Simulation summary

formula  symmetry  system  functional  result  experiment
Sm₆Bi₂O₇  P4̄m2  -  r2SCAN  transparency bandwidth above the lowest plasmon energy 0.76 eV; hyperbolic bandwidth 1.65 eV; C*ab 30; L* colour parameter 41; color coordinate a* 29; CIE 1976 colour parameter b* -8  -
KHgSb  P6₃/mmc  -  r²SCAN+rVV10  bulk modulus 26 GPa  -
ScNiAl₂  Cmcm  -  r2SCAN  crystal density 4.15 g/cc; formation energy ΔEcp relative to the most competing phases -51 meV/atom; cohesive energy of the solid 4.65 eV/atom; total density of states (TDOS) at EF 0.40 per eV per atom  -
ClO₃F (123̄2) surface  R3m  -  r²SCAN+rVV10  surface energy per unit area 0.08 J m-2  -
Bi₂Mo₃Te₃ (102̄) surface  P2₁/m  -  r²SCAN+rVV10  surface energy per unit area 0.20 J m-2  -
epsilon-TiO  -  -  r²SCAN+U  modulus of rigidity (G) 134 GPa; tensile modulus 326 GPa  -
Ta₂V₄O₉  P1̄  -  r²SCAN+U  total magnetic moment per atom 0.00 Bohr magnetons per atom  -
Sb₂B₃N₃ (011̄3) surface  P321  -  r²SCAN+rVV10  surface energy per unit area 1.20 J m-2  -
K2HfSi3O9·H2O  P212121  -  r2SCAN  electron DOS mass 0.52 m_e; DOS effective mass md* for holes 9.48 m_e; smallest splitting between the lowest and next conduction bands near the conduction band minimum 0.66 eV; m*e along the lightest axis 0.50 m_e; heaviest principal electron mass 0.54 m_e; abs(Ec↑ − Ec↓) 0.00 eV  -
NbO(PO₄)  Pna2₁  -  r²SCAN, of the electrons alone, at long wavelengths  double refraction 0.173; refr. index 1.822  -
SrCaSn₂O₆  R3  -  r2SCAN  crystal density 5.47 g/cc; formation energy ΔEcp relative to the most competing phases 41 meV/atom; cohesive energy of the solid 5.19 eV/atom  -
Be2(BO3)(OH)  Pbca  -  HSE06  calculated bandgap energy 7.77 eV  -
InGa₂N₃  Cmc2₁  -  G0W0 with spin-orbit coupling  calculated bandgap energy 2.27 eV  -
GdSiBO₅  P2₁/c  -  r2SCAN  bulk modulus 155 GPa  -
Ta₂O₃F₃  R3̄m  wavelength: 633, thickness: 10  r²SCAN, for the best-conducting or the mean polarisation  lowest plasmon energy for the electric field along the most conductive direction or averaged over directions 2.09 eV  -
BaMn₂V₂O₈  R3̄  -  r²SCAN+U  maximum local magnetic moment 4.16 μ_B; μ0M 0.00 T; energy by which FM order is favored over the best competing order -56 meV per magnetic atom  -
Mn2Fe3Al3  C2/m  -  r2SCAN  average volume per atom 12.7 Å³/atom  -
KSnSb  P6₃mc  -  HSE06  calculated bandgap energy 0.76 eV  band gap = 0.54 eV (powder, diffuse reflectance)
LaWB₄ (211) surface  Pbam  -  r2SCAN  surface energy per unit area 2.24 J m-2  -
Mg₄VO₅  I4/m  temperature: 300  r²SCAN+U  r2SCAN+U BTE 4ph share of heat-carrying phonon scattering at T = 300 K 5.9 %; Λ50 (r2SCAN+U phonon BTE, 300 K) 72.3 nm; r2SCAN+U isotope effect P = κ_pure/κ_nat − 1 on the lattice thermal conductivity at 300 K 5.1 %  -
Hf3CO4  Cmcm  -  r2SCAN  electronic dielectric permittivity εel (r2SCAN meta-GGA) 5.35  -
Zn₄B₆O₁₃  I4̄3m  temperature: 300  r2SCAN  relative weight of four-phonon processes in the scattering of heat-conducting phonons at 300 K (r2SCAN Boltzmann transport) 4.6 %  -
LaNb3O8  Pmma  -  r2SCAN  lowest plasma frequency ωp along any direction 0.62 eV; largest principal value of the plasma frequency tensor 3.53 eV; plasma frequency ωp along a 0.62 eV; plasma frequency for light polarized along b 3.53 eV; ωp (E ∥ c) 0.67 eV; root-mean-square Fermi speed ⟨v_F²⟩^(1/2) 3.31 10⁵ m/s  -
AgCu₃O₂  R3̄m  temperature: 900, bands: hse06, doping: 19  Boltzmann transport at a constant relaxation time (r²SCAN's bands fitted to HSE06's, with spin-orbit coupling)  Seebeck coefficient at 900 K and an electron concentration of 10¹⁹ cm⁻³ in the constant relaxation time approximation -471 uV/K; electron conductivity effective mass at 900 K and a carrier concentration of 10¹⁹ cm⁻³ 1.10 m_e; Nv*K* for 10¹⁹ electrons/cm³ at T = 900 K 1.3; n-type PF_max (900 K, τ = 10 fs) 26.2 μW/(cm K²); (S²σ)_max for electron doping along the highest-PF axis (CRTA, τ = 10 fs, T = 900 K) 32.6 μW/(cm K²); ratio of the maximum n-type power factor along the best axis to the worst-axis power factor at the same carrier concentration and 900 K 1.4  -
Ca₂Ir₂In (001) surface  Immm  -  PBEsol  work function 2.11 eV  -
MgB₂N₂  R3̄m  -  r²SCAN+rVV10  bulk modulus 262 GPa  -
HfW₆O₁₄  P3  -  r²SCAN+U  total magnetic moment per atom 0.00 Bohr magnetons per atom  -
Rb₂BeSnTe₄ (013) surface  Fddd  -  r²SCAN+rVV10  surface energy per unit area 0.20 J m-2  -
PtPS  Pbcn  -  r2SCAN  calculated Eg^dir 2.10 eV  -
YCoGe2  Cmcm  -  r2SCAN  modulus of rigidity (G) 45 GPa; tensile modulus 120 GPa  -
CoMn₂O₃  P4₂/mmc  -  r²SCAN+U  average volume per atom 15.7 Å³/atom  -
La₈Mg₂P₃S₆  P3̄m1  -  r²SCAN+rVV10  average volume per atom 26.1 Å³/atom  -